Simulation summary

* Sr$_{5}$Sn$_{2}$As$_{6}$ (No. 55): hybrid DFT (HSE06) calculated band gap 0.66 eV
* Ag$_{8}$InAs$_{7}$Se$_{16}$ (No. 2), no spin: r2SCANh calculated band gap 1.00 eV
* Ba$_{7}$SnW$_{8}$N$_{24}$ (No. 1): hybrid DFT (HSE06) calculated band gap 2.25 eV
* SbSiTe3 (R-3): QSGW calculated band gap 0.84 eV; vs measured: band gap = 0.6 eV (powder, optical absorption edge)
* La$_{31}$Sc (No. 221): DFT (r2SCAN) calculated band gap 0.00 eV
* Na$_{2}$AuBi (No. 63): hybrid DFT (HSE06) calculated band gap 0.65 eV
* SrGe2P2 (P42mc): hybrid DFT (HSE06) calculated band gap 1.08 eV
* CsTmCdTe$_{3}$ (No. 63): hybrid DFT (HSE06) (remark: 4f levels left out) calculated band gap 2.28 eV; vs measured: band gap = 2.01 eV (orthorhombic)